Computed values

CdCa$_3$Se$_4$ in I4/mmm / r2SCAN+rVV10 / net magnetization: 0.00 μB per atom
Bi$_5$Pt$_5$Y$_3$ in R3m / r2SCAN+rVV10 / E$_f$: -0.73 eV atom⁻¹
Na2Pd5SiI2Br2 in I4/mmm / HSE06 / calculated band gap: 0.00 eV
NiCr2O7 in R-3 / r2SCAN+U (remark: the magnetic order is undecided) / largest atomic magnetic moment: 1.70 μ_B / saturation magnetization: 0.04 T / lowest energy among non-FM spin configurations, referenced to FM: -4 meV per magnetic atom
CuHfSb$_2$ in I$\bar{4}$2d / HSE06+D3 / E$_f$: -0.03 eV atom⁻¹
Ta$_2$SrO$_4$ in Pbcm / HSE06 / average volume per atom: 13.2 Å^3/atom
(3 1 0)-oriented indium(I) chloride surface in I$\bar{4}$2m / r2SCAN+rVV10 / surface energy: 0.27 J/m^2
GaIr in P2$_1$3 / r2SCAN / shear modulus G: 83 GPa / elastic modulus (E): 222 GPa
ZrW2 in Fd-3m / r2SCAN / average volume per atom: 18.5 Å^3/atom; vs experiment: volume = 18.51 Å³/atom (diffraction)
(1 0 0)-oriented Zn$_3$Ni$_2$Ge surface in Fd$\bar{3}$m / the study of adsorption in HSE06 (starting from r2SCAN+rVV10's structures) / HSE06-calculated oxygen adsorption energy ΔE_O: 0.27 eV
AlZn$_2$CsTe$_4$ in Ima2 / HSEsol / calculated E$_g$^dir: 2.93 eV / bandgap calculated with spin–orbit coupling (SOC): 2.62 eV / density: 4.38 g/cm³ / energy relative to competing phases: 47 meV/atom
MnAs$_2$ in Pa$\bar{3}$ / r2SCAN / density: 6.10 g/cm³ / energy relative to competing phases: 46 meV/atom / cohesive energy: 3.24 eV atom⁻¹ / total DOS at the Fermi energy: 0.17 per eV per atom
La2Ni3 in Cmcm / r2SCAN (remark: the magnetic order is undecided) / net magnetization: 0.00 μB per atom
CuTmBaS$_3$ in P2$_1$/m / HSE06 (remark: 4f levels left out) / calculated E$_g$^dir: 1.69 eV / bandgap calculated with spin–orbit coupling (SOC): 1.68 eV
(0 0 1)-oriented GaCu$_3$Ni surface in Cm, spin-unpolarized / r2SCAN / surface energy: 1.70 J/m^2
(0 0 1)-oriented strontium tellurite surface in P2$_1$/c / r2SCAN+rVV10 / semilocal ionization energy: 5.40 eV / electron affinity (semilocal DFT): 1.35 eV
(2 1 0)-oriented TlHfO$_5$As surface in Pna2$_1$ / r2SCAN / surface energy: 0.97 J/m^2
Cr2Be3Si in P4332 / r2SCAN / largest atomic magnetic moment: 2.08 μ_B / saturation magnetization: 0.00 T / modulus of the electron spin polarization P(E$_F$): 0.00 % / lowest energy among non-FM spin configurations, referenced to FM: -157 meV per magnetic atom
Cu$_2$Sr$_3$Ge$_3$ in Cmcm / r2SCAN / bulk modulus K: 50 GPa
GaV$_2$ in P4/nmm / r2SCAN / calculated band gap: 0.00 eV
Zn$_2$MgCl$_6$ in I2$_1$2$_1$2$_1$, ion: Mg, by: vacancy, directions: 1 / a search for hops corrected in HSE06 (with a learned potential, which alone relaxed some or all structures) / V_Mg hopping barrier E$_{mig}$ for the easiest percolating pathway at the HSE06 level: 0.60 eV
MgInI3 in Cmcm / r2SCAN / bulk modulus K: 16 GPa
In$_{14}$Hg$_6$Cu$_{14}$BPS$_{34}$ in P1 / r2SCANh / density: 5.31 g/cm³
Ca$_5$Ba$_3$Na$_2$B$_6$N$_{12}$ in P$\bar{1}$ / r2SCAN / calculated band gap: 2.85 eV
Ni$_3$Sm$_3$Sb$_4$ in I$\bar{4}$3d / r2SCAN / bulk modulus K: 85 GPa
BaCu2O4 in I41/a / r2SCAN / electronic dielectric permittivity ε$_{el}$ (r2SCAN meta-GGA): 8.25
MoZr$_3$Si$_4$O$_{16}$ in Pmm2 / r2SCAN / density: 4.71 g/cm³ / energy relative to competing phases: 78 meV/atom / cohesive energy: 6.73 eV atom⁻¹
(0 1 1)-oriented SnNiLi surface in Pmmn / RPBE / H adsorption energy (RPBE): -0.37 eV
IrRuY$_2$ in Pmma / r2SCAN / density: 8.74 g/cm³ / energy relative to competing phases: 133 meV/atom / cohesive energy: 5.93 eV atom⁻¹ / total DOS at the Fermi energy: 0.61 per eV per atom
Ca$_{15}$Ge$_8$SiO$_{32}$ in P1 / r2SCANh / calculated band gap: 3.84 eV
Al$_3$Y$_4$Sr$_4$Ba$_4$SiO$_{17}$N$_2$F in Cm, gap: HSE06, wavelength: 589, thickness: 500 / r2SCAN with independent particles and HSE06's gap, at 589 nm / n at 589 nm (for ħω < direct E$_g$): 1.97 / birefringence at 589 nm (if below the direct band gap): 0.020
In$_4$Pt$_3$Cs in P4/mmm / r2SCAN / density: 9.23 g/cm³ / energy relative to competing phases: 120 meV/atom / cohesive energy: 3.84 eV atom⁻¹ / total DOS at the Fermi energy: 0.44 per eV per atom